Calculated properties

Task: estimate the r²SCAN result for orthorhombic BaLiN (Pnma).
Answer: cell volume per atom 18.6 Å^3/atom

Task: estimate the r²SCAN result for rhombohedral LiSnTe2 (R-3m).
Answer: cell volume per atom 27.7 Å^3/atom

Task: estimate the r²SCAN result for hexagonal AsC18Ga17Nb36 (P-6m2).
Answer: cell volume per atom 14.4 Å^3/atom

Task: estimate the r²SCAN+U result for rhombohedral F48Ga7RhSc8 (R-3) (ISPIN = 1).
Answer: cell volume per atom 13.3 Å^3/atom

Q: What does r²SCAN give for monoclinic O5Sc2Se (P21/c)?
A: The cell volume per atom is 13.4 Å^3/atom.

Task: estimate the r²SCAN result for monoclinic Mo15Se19Tl3 (P21/m).
Answer: cell volume per atom 23.0 Å^3/atom

Task: estimate the r²SCAN result for trigonal Hf3N4Sc2 (P-3m1).
Answer: cell volume per atom 13.0 Å^3/atom

Task: estimate the PBEsol result for tetragonal LaSiZn3 (I4mm).
Answer: cell volume per atom 18.2 Å^3/atom

Task: estimate the r²SCAN+rVV10 result for tetragonal Cu2LiO2Se2Sr2 (I4/mmm).
Answer: cell volume per atom 16.7 Å^3/atom

Q: What does r²SCAN give for rhombohedral Al2Li3 (R-3m)?
A: The cell volume per atom is 16.2 Å^3/atom.

Task: estimate the r²SCANh result for tetragonal Ag16Cu7NaP8S32 (I-4).
Answer: cell volume per atom 20.3 Å^3/atom

In the lab, KCuO (I4/mmm) shows a volume of 19.82 Å³/atom (diffraction).
Task: estimate the HSE06 result for KCuO (I4/mmm).
Answer: cell volume per atom 20.1 Å^3/atom

Q: What does r²SCAN give for orthorhombic LuN2W (Pnma)?
A: The cell volume per atom is 11.5 Å^3/atom.

Task: estimate the r²SCAN+U result for layered FeLiO2 (R-3m).
Answer: cell volume per atom 9.2 Å^3/atom

Task: estimate the r²SCAN result for cubic AuInZr (F-43m).
Answer: cell volume per atom 22.5 Å^3/atom

Task: estimate the HSE06 result for hexagonal InN3Sc4 (P63/mmc).
Answer: cell volume per atom 14.1 Å^3/atom